## RbSb$_{2}$Se$_{4}$ in P-1
r²SCAN+rVV10 results
bulk modulus: 22 GPa

## ZnGa$_{2}$S$_{4}$(0 0 1) in P-42m
DFT (r2SCAN) results
surface energy: 0.6 J/m2

## MoRuP in Pnma, spin-restricted
r²SCAN+rVV10 results
computed band gap: 0.0 eV
observed: MoRuP (Pnma): band gap = 0 eV (a metal, no gap)

## Sc$_{4}$TlAl(0001) in P-6m2
DFT-PBEsol results
surface energy: 1.4 J/m2

## LaPb$_{2}$Bi$_{2}$(0001) in R-3m
RPBE results
adsorption energy of H by RPBE: 0.48 eV

## RbNa$_{5}$Bi$_{2}$ in P3m1
r²SCAN+rVV10 results
shear modulus: 9 GPa
Young's modulus: 22 GPa

## Sr$_{8}$Mn$_{3}$N$_{8}$ in C2/m
r²SCAN+U results
density: 4.44 g/cm³
energy above competing phases: -4 meV/atom
states at Fermi level: 0.21 per eV per atom

## NaLaMgTeO$_{6}$ in P2$_{1}$/m
DD-RSH-CAM with spin-orbit coupling results
computed excess of the least direct gap over the band gap by DD-RSH-CAM: 0.01 eV

## Ta$_{4}$Co$_{3}$ in P6/mmm
r²SCAN+rVV10 results
bulk modulus: 223 GPa

## NiRh3 in I4/mmm
DFT (r2SCAN) results
formation energy: 0.0 eV/atom

## Os$_{3}$Rh in P-6m2
DFT (r2SCAN) results
magnetic moment: 0.0 μB/atom

## Hg$_{2}$ZnSe$_{3}$ in Cc, Ga interstitial defect (Ga$_{\mathrm{i}}$)
r²SCAN+rVV10 results
remark: with the framework broken
binding energy of one added Ga atom: -1.23 eV